Simulation summary

1. ordered CdS0.4Se0.6 (C2/m): PBEsol mean distance from the Cd site to its 6 nearest neighbours 2.775 Å
2. Ge2Sc2Te5 (R3m), at p = 1.5 GPa: rev-vdW-DF2 volume 27.6 Å³/atom
3. ordered Ga0.4Al0.6N (I-4m2), at p = 6 GPa: PBE calculated band gap 2.96 eV; vs measured: Ga0.4Al0.6N (alloy, P63mc): band gap 5.0 eV (film, 10 K, band-edge photoluminescence peak)
4. Ni20B6Sn3 (Fm-3m), +3% [111] uniaxial strain, lateral dimensions fixed: r2SCAN calculated band gap 0.00 eV
5. monoclinic zirconium molybdate (C2/c), (010) plane strained biaxially by +3%, remaining dimensions unchanged: PBE hole mass (harmonic mean over directions) 2.080 m_e, mean in-plane stress, positive in tension 6.778 GPa
6. VMnBa2O6 (Pmm2): HSE06 net magnetic moment 0.33 μB/atom
7. CrVO4-type iron phosphate, without spin polarization: LDA+U (remark: doubtful: it includes the strain energy of another functional's geometry) energy relative to the ferromagnetic start 2116 meV per Fe atom
8. NbTiCrN3 (P3m1), biaxial ε_∥ = -2%, (0001) plane: PBE (remark: doubtful) density of states within about 0.4 eV of the Fermi level 0.431 states/eV per atom, energy relative to the unstrained cell 11.96 meV/atom
9. MoTiSi4 (F222), ε_[100] = +2%, uniaxial: LDA calculated band gap 0.00 eV
10. ordered AlP0.25As0.75 (P-4m2): r2SCAN bulk modulus 80 GPa
11. Cu5Ni4Co (P-6m2), biaxial ε_∥ = -1.5%, (0001) plane: PBEsol (remark: doubtful) volume 10.5 Å³/atom
12. Ni3PtCo3 (R3m), ε_[0001] = -1%, uniaxial: PBEsol mean transverse strain 0.226 %
13. Ba3ZrTi2O9 (Pmm2), +3.6% biaxial strain in the (001) plane, other dimensions held: r2SCAN mean electron effective mass 0.88 m_e
14. Cu2Ni2Ru (C2/m), biaxial ε_∥ = +3%, (100) plane: PBEsol calculated band gap 0.00 eV
15. CdHgS2 (P3m1), +0.8% biaxial strain in the (10-10) plane: PBEsol (remark: without LO-TO splitting) highest zone-center phonon frequency 288 cm-1
16. Na2TaNbO6 (Fm-3m): PBEsol volume 12.3 Å³/atom
17. VTi4CN4 (Immm), biaxial ε_∥ = -1.6%, (001) plane: revPBE calculated band gap 0.00 eV
18. CdKCsSe2 (P-4m2), with the lattice vectors of CsKMgSe2: vdW-DF-C09 elastic constant C33 56.83 GPa, elastic constant C44 4.88 GPa, Poisson's ratio (Hill average) 0.383, longitudinal speed of sound in a polycrystal 3.067 km/s, transverse speed of sound in a polycrystal 1.336 km/s, elastic Debye temperature 139.1 K
19. lutetium niobate (LuNbO4) (P-4m2): LAK formation energy -3.22 eV/atom
20. Sr2ZrSnO6 (I4/m), +1.5% biaxial strain in the (001) plane: PBEsol mean electron effective mass 0.51 m_e
21. BiBaO2Cl (Cmcm): MACE-MPA-0 (machine-learned potential) volume 23.5 Å³/atom
22. zirconium nitride (ZrN) (P6_3/mmc), relaxed from P63mc: MACE-MPA-0 (machine-learned potential) energy relative to the NiAs type structure 0.000 meV/atom
23. CoFeSi4 (R-3m), biaxial ε_∥ = -1.2%, (0001) plane: PBEsol volume 12.6 Å³/atom
24. Ge2BiGa3Se8 (C222): PBE density 5.801 g/cm³, mean distance to the nearest neighbour 2.583 Å, lattice constant a 7.979 Å, lattice constant b 10.74 Å, lattice constant c 7.983 Å, mean distance from the Ga site to its 6 nearest neighbours 2.711 Å